DFT results

At the DFT (LDA) level, HfPtSi (F-43m) (-1% uniaxial strain along [001]) shows a cell volume per atom of 18.0 A^3/atom. Experiment gives unstrained HfPtSi (Pnma) a volume of 15.91 Å³/atom (diffraction).

At the MACE-MPA-0 (machine-learned potential) level, BaSn2Te3 (P-3m1) shows a cell volume per atom of 36.6 A^3/atom.

According to DFT (PBEsol), CsBe2Cl5 (C2) has a cell volume per atom of 25.1 A^3/atom.

At the DFT (r2SCAN) level, ZrNbTiN3 (P6322) shows a cell volume per atom of 11.1 A^3/atom.

At the HSE06+D3 level, MgGeO3 (P21/m) (+1.2% biaxial strain in the (001) plane) shows a cell volume per atom of 12.3 A^3/atom. As measured, unstrained MgGeO3 (C2/c) has a volume of 10.88 Å³/atom (293 K, diffraction).

At the r²SCAN+D3(BJ) level, Hf2TiTe6 (P-3m1) (+2% biaxial strain in the (0001) plane) shows a cell volume per atom of 30.2 A^3/atom.

At the vdW-DF level, MgSc2N (R-3m) shows a cell volume per atom of 18.2 A^3/atom.

According to DFT (PBEsol), W2PtPd3 (Pmm2) has a cell volume per atom of 14.7 A^3/atom.

According to SOGGA, TiZn2Si (P4/mmm) has a cell volume per atom of 13.7 A^3/atom.

At the DFT (r2SCAN) level, Sr2MgZn (P4/mmm) shows a cell volume per atom of 32.9 A^3/atom.

According to hybrid DFT (HSE06), CoNiCu (P4mm) has a cell volume per atom of 11.8 A^3/atom.

At the rVV10 level, Hf3WSe5Te3 (P3m1) shows a cell volume per atom of 26.5 A^3/atom.